[DFT-HSE06] CaNbO₄ (P1̄): calculated E_g (direct) = 4.76 eV
[an estimate of Ce³⁺'s light (r2SCAN+U ΔSCF and a learned potential's force constants)] Lu2O2(O2) (C2/m): predicted Stokes shift ΔS of the Ce³⁺ activator = 0.51 eV, estimated bandwidth of each component of the Ce³⁺ emission doublet at 300 K = 312 meV
[DFT-r2SCAN] MoCo (R-3m), (0001) surface: H₂O adsorption energy ΔE_ads in the molecular state from r2SCAN = -0.90 eV
[DFT-r2SCAN] F₄₈Mo₇Ta (I4/m): formation energy per atom = -2.69 eV per atom
[DFT-r2SCAN] Al₂Cu₄Sr(100) surface (I4/mcm) (remark: on (100), C next to Sr, H to Cu and Sr): r2SCAN activation energy for CH₄ dissociation from the gas phase = 1.363 eV, r2SCAN CH₄* dissociation barrier = 1.54 eV, DFT-r2SCAN transition-state energy for bond cleavage in CH₄ = 1.36 eV
[r2SCAN+U] K2NiF4-type O₄Sr₂V: formation energy per atom = -3.01 eV per atom
[r2SCAN+rVV10] BaTe₃Zr(101) surface (Pnma) (remark: may be polar): surface energy = 0.64 J/m2
[the study of a defect (r2SCAN, against HSE06's band edges)] bismuth silicon oxide (Bi₁₂SiO₂₀) (I23), substitutional Pb on the Bi site (PbBi): dopant defect formation energy with E_F at the centre of the gap = 0.21 eV
[DFT-r2SCAN] AlSiY (Cmcm): cell volume per atom = 19.6 Å³ per atom [measured: volume = 19.57 Å³/atom (diffraction)]
[DFT-r2SCAN] HfN₆Ti₄ (Cmcm), sulfur dissolved at low concentration: N-site substitutional solution enthalpy of S = 1.42 eV, solution energy of S on the N site at saturation = 2.66 eV, volume change per S atom substituting for N = 10.0 Å^3
[DFT-r2SCAN] BaN₈OSi₆ (Imm2): crystal density = 3.77 g/cm^3, energy relative to competing phases = -9 meV per atom, cohesive energy of the solid = 5.99 eV per atom
[r2SCANh] Ti15WS32 (R-3m): formation energy per atom = -1.45 eV per atom
[DFT-r2SCAN] Al₂Mo₃Nb₃(112̄3) surface (R32): surface energy = 2.54 J/m2
[DFT-r2SCAN] Ge₄Ni₆Sc(112̄6) surface (R3̄m): work function φ = 4.43 eV
[DFT-r2SCAN] Pd₂S (Cmcm): bulk elastic modulus = 39 GPa
[DFT-r2SCAN] ordered Sc₁.₅In₀.₅N(0001) surface (P6₃/mmc): surface energy = 1.67 J/m2
[a hydrogen-like model (on r2SCAN+rVV10's band mass)] WZ indium monoarsenide, Li interstitial (Liᵢ) (remark: a hydrogen-like estimate): donor level below the CBM = 0.00 eV, energy separation between the deepest defect level and the nearest band edge = 0.00 eV
[DFT-r2SCAN] Co₂GeMn (P4/mmm): bulk elastic modulus = 208 GPa
[DFT-r2SCAN] A-site-ordered perovskite Cu₃Fe₄O₁₂Y(310) surface: surface energy = 1.37 J/m2
[DFT-r2SCAN] K2Ag2Zn15 (R-3m): formation energy per atom = -0.01 eV per atom
[DFT-r2SCAN] GaIr2O6 (P321): cell volume per atom = 10.2 Å³ per atom
[DFT-r2SCAN] Cu2InGaS4 (I-4): cell volume per atom = 19.9 Å³ per atom
[r2SCAN+rVV10] BiSc₆Se₅ (C2/m): net spin moment = 0.00 μB per atom
[DFT-HSE06] pyrochlore erbium digermanate: crystal density = 8.25 g/cm^3, energy relative to competing phases = -36 meV per atom [measured: Er2Ge2O7 (P41212): density = 6.94 g/cm³ (single crystal, X-ray density, X-ray diffraction)]
[DFT-r2SCAN] FeO₃Sc (Pnma): net spin moment = 0.00 μB per atom
[DFT-HSE06] TlIn2I3 (P21/m): calculated VBM–CBM gap = 2.03 eV
[DFT-r2SCAN] AlB₆Ti₂ (P6/mmm), H interstitial (Hᵢ): binding energy of an extra hydrogen atom to the host lattice = -1.33 eV, relaxation volume of one H interstitial = 2.2 Å^3, total magnetic moment of the cell with one extra H atom relative to the pristine cell = 0.00 μB
[DFT-r2SCAN] SrAg2Au (I4/mmm): calculated VBM–CBM gap = 0.00 eV
[r2SCAN+rVV10] SrSn3Se4 (Pm-3m): cell volume per atom = 27.9 Å³ per atom
[r2SCAN+rVV10] O₆Sc₃Ti (R3̄) (remark: the magnetic order is undecided): max. atomic moment = 0.66 μB, saturation magnetic polarisation J_s = 0.10 T, energy by which FM order is favored over the best competing order = 0.0 meV per magnetic atom
[r2SCANh] Ba₁₆HfO₃₂Sn₇ (C2/m): cell volume per atom = 16.3 Å³ per atom
[DFT-r2SCAN] B₂LuRu (Pnma), face: (1 0 1), rich: B: (101) surface energy γ for the lowest-energy termination at the boron-rich limit = 1.89 J/m2, work function Φ of the lowest-energy (101) surface termination at the B-rich limit = 3.37 eV